crystal & symmetry & case & theory & V/N [A^3/atom] & lab value \\
\hline
NiWO4 & P2/c & -1.2% uniaxial strain along [100] & CHGNet 0.3.0 (machine-learned potential) & 11.2 & unstrained NiWO4 (P2/c): volume = 10.65 Å³/atom (diffraction) \\